When MnO₆RuSr₂ (P4/mmm) is calculated with r2SCAN, the cell volume per atom is 11.8 Å3/atom. We ran r²SCAN+rVV10 on Bi₂Li₅SnYb₂ (I4mm) and found that its cell volume per atom is 22.1 Å3/atom. We ran r²SCAN+rVV10 on cesium calcium chloride (R-3) and found that its cell volume per atom is 34.2 Å3/atom. When BaBeSi₂Te₆ (P1) is calculated with r2SCAN, the cell volume per atom is 32.5 Å3/atom. We ran r²SCAN+rVV10 on KNiCl3 (Imma) and found that its cell volume per atom is 21.6 Å3/atom. Experiment gives KNiCl3 (P63cm) a volume of 23.80 Å³/atom (diffraction). When γ′-Co₃Ti is calculated with PBEsol, the cell volume per atom is 11.0 Å3/atom. Experiment gives it a volume of 11.80 Å³/atom (diffraction). We ran PBE on Re₃RuTi₄ (Im-3m) and found that its cell volume per atom is 15.0 Å3/atom. We ran r2SCAN on CrMnGaC (P63mc) and found that its cell volume per atom is 11.6 Å3/atom. We ran r2SCAN on LuB2C2 (P4/mbm) and found that its cell volume per atom is 9.7 Å3/atom. When it is measured, the volume is 9.76 Å³/atom (diffraction). We ran r²SCANh on HfLiO₃Rb (Cmcm) and found that its cell volume per atom is 14.1 Å3/atom. When AlLi₃Mo₂O₆ (C2/m) is calculated with r²SCAN+U, the cell volume per atom is 9.5 Å3/atom. When lithium orthogermanate (C2) is calculated with r²SCAN+rVV10, the cell volume per atom is 9.6 Å3/atom. In experiments on Li4GeO4 (Cmcm), the volume is 9.60 Å³/atom (diffraction). When Co6IrPd (Fm-3m) is calculated with r2SCAN, the cell volume per atom is 12.1 Å3/atom. When LiNi₅Si₂ (R-3m) is calculated with r2SCAN, the cell volume per atom is 10.4 Å3/atom. We ran r²SCAN+D3 on MgF₂·5H₂O (P-1) and found that its cell volume per atom is 8.2 Å3/atom. When HfSi₆Zr₂ (Cmcm) is calculated with r2SCAN, the cell volume per atom is 16.6 Å3/atom.